At the DFT-r2SCAN level, Fe substituting for Ni (Fe_Ni) in CoPd2Ni [P-6m2, No. 187] (site fraction 1/9) shows an electronic DOS in a window of about ±0.4 eV centered on the Fermi energy of 0.984 states/eV per atom, a spin polarization near E_F of -71.75 %, a net magnetic moment of the simulation cell (spin only) of 34.12 μB and a maximum local spin moment of 3.421 μB.

According to HISS, BaY3Ru [Pmma, No. 51] has a calculated energy band gap of 0.00 eV.

At the Hartree-Fock level, H substituting for O (2-fold site) in Rb3NaW2O8 [P-3m1] (1 in 16) shows a net magnetic moment of the simulation cell (spin only) of 1 μB and a maximum local spin moment of 0.353 μB.

In the lab, Mn3B4 (Immm) shows a volume of 8.24 Å³/atom (diffraction). According to DFT-r2SCAN, Mn3B4 [Immm, No. 71] (remark: doubtful) has a volume per atom of 8.1 Å3/atom.